Compound	Symmetry	System	measured	Theory	Remark	Result
Cu4FeSi2S7	C2, #5	-	-	DFT-LDA	not the ground state	maximum atom-resolved spin moment 3.014 Bohr magnetons
Fe3Al (triiron aluminide)	I4/mmm, #139	-3% (001) biaxial strain	unstrained Fe3Al (Fm-3m): ordered moment 1.46 μB (for Fe, Fe II site, average)	r2SCAN meta-GGA	-	density of states within about 0.2 eV of the Fermi energy 0.685 states/eV per atom; spin polarization around the Fermi energy -40.79 %; maximum atom-resolved spin moment 2.574 Bohr magnetons
kesterite copper zinc silicon sulfide	I-4, #82	-	Cu2ZnSiS4 (wurtz-stannite, Pmn21): band gap 3.1 eV (indirect, E parallel to c, extrapolated to 0 K)	DD-RSH-CAM	-	calculated electronic band gap 3.48 eV
Ni5Si	Cmmm, #65	FM	-	GGA-PBEsol	-	net magnetization 0.07 μB/atom
Ir5Ni7	P3m1, #156	-	-	GGA-PBEsol	-	density 15.52 g/cc; ⟨dNN⟩ 2.507 Å; lattice parameter a 2.639 Å; c lattice constant 24.33 Å; mean bond length between the Ni site and its 12 nearest neighbours 2.572 Å
BaCrF6	R-3m, #166	FM	-	DFT-LDA	-	calculated electronic band gap 0.00 eV
BaScAgSe3	P21/m	-0.8% biaxial strain in the (001) plane	-	r2SCAN meta-GGA	-	reciprocal of the direction-averaged inverse hole effective mass 0.504 m0; strain energy per atom 0.836 meV/atom; mean biaxial stress (tension positive) -0.572 GPa
beta-molybdenum disilicide	P6422, #181	-	-	r2SCAN meta-GGA	-	calculated electronic band gap 0.15 eV
Ge4Si5C3	Pm, #6	-	-	r2SCAN meta-GGA	-	shortest bond length from C to its first coordination sphere 1.910 Å; longest C bond length in the first coordination shell 2.124 Å
SnPt3S3Se5	Pm, #6	-	-	r²SCAN+D3(BJ)	-	lattice parameter a 6.365 Å; lattice constant b 3.681 Å; c lattice constant 11.09 Å; density 7.636 g/cc; ⟨dNN⟩ 2.461 Å; lattice parameter β (conventional cell) 90.07 deg
MgIr2Sn2	P-3m1, #164	-	-	r2SCAN meta-GGA	-	E_f -0.35 eV atom⁻¹
Ti4N3	Cmmm	-	-	r2SCAN meta-GGA	-	average volume per atom 10.8 Å^3/atom
Sc2W2BC2	P1, #1	(001)-plane biaxial strain: +1.6%, cell clamped out of plane	-	r2SCAN meta-GGA	-	⟨dNN⟩ 2.160 Å; shortest bond length from C to its first coordination sphere 2.058 Å; longest C bond length in the first coordination shell 2.394 Å
In3S4	C2/m, #12	-	-	PET-OMat-S (machine-learned potential)	-	lowest ω_opt(Γ) (< 0 if imaginary) 70.54 cm⁻¹
Nb2O5 (niobium pentoxide)	Pmma, #51	-	Nb2O5 (C2/c): volume 11.91 Å³/atom (diffraction)	MACE-MPA-0 (machine-learned potential)	-	average volume per atom 13.2 Å^3/atom
Ag2MgSiS2Se2	C2, #5	-	-	r2SCAN meta-GGA	-	reciprocal of the direction-averaged inverse hole effective mass 1.188 m0
ilmenite NiTiO3	R-3	+1% uniaxial strain along [0001]	-	HSE06 hybrid DFT	-	average transverse strain -0.228 %
rhombohedral CoLa2MnO6	-	-	-	WC	-	average volume per atom 11.4 Å^3/atom
Cu2InBTe4	I-4, #82	-	-	HSE06 hybrid DFT	-	calculated Eg (direct) 1.656 eV
C10F8	P21/c, #14	at a pressure of 1.5 GPa	-	r²SCAN+D3(BJ)	-	lattice parameter a 8.503 Å; lattice constant b 6.042 Å; c lattice constant 8.312 Å; density 2.296 g/cc; ⟨dNN⟩ 1.338 Å; shortest bond length from C to its first coordination sphere 1.323 Å
Ag2Cu5	R-3m	-	-	GGA-PBEsol	-	incompressibility 147 GPa
C2N2 (cyanogen)	Pbca, #61	at a pressure of 2 GPa	-	r²SCAN+D3(BJ)	-	electron effective mass m* 1.70 m0
MgNi2O4	Cmcm	-	-	HSE06 hybrid DFT	-	calculated electronic band gap 0.00 eV
Sc6WO12	R-3	+2.4% biaxial strain in the (0001) plane, other dimensions held	-	GGA-PBEsol	doubtful	electron effective mass m* 4.45 m0
Sc4Pt2AuNi	R-3m, #166	at a pressure of 8 GPa	-	r2SCAN meta-GGA	-	density of states within about 0.2 eV of the Fermi energy 0.573 states/eV per atom
Ag4CuNiSn2	Pm, #6	uniaxially strained by +1% along [100]	-	GGA-PBEsol	-	average volume per atom 16.5 Å^3/atom
VAg5Zn4	P4/mmm, #123	-	-	PET-OMat-S (machine-learned potential)	-	average volume per atom 16.2 Å^3/atom
Sr3RuFe2O9	P4/mmm, #123	-	-	rMS-RPBEl	doubtful	average volume per atom 12.0 Å^3/atom
YSc2Al2N5	C2/m, #12	+1% (001) biaxial strain	-	PET-OMat-S (machine-learned potential)	-	strain energy per atom 2.939 meV/atom; mean biaxial stress (tension positive) 4.207 GPa
Co2Pt2PdNi	P4mm	+0.75% biaxial strain in the (001) plane	-	DFT-LDA	-	density of states within about 0.2 eV of the Fermi energy 1.205 states/eV per atom; spin polarization around the Fermi energy -54.54 %; maximum atom-resolved spin moment 1.863 Bohr magnetons
HfPd3Te2Se6	P1, #1	-	-	GGA-PBEsol	-	density of states within about 0.4 eV of the Fermi energy 0.389 states/eV per atom
Cd2SeTe	Pmmn, #59	-	-	r2SCAN meta-GGA	-	average volume per atom 25.7 Å^3/atom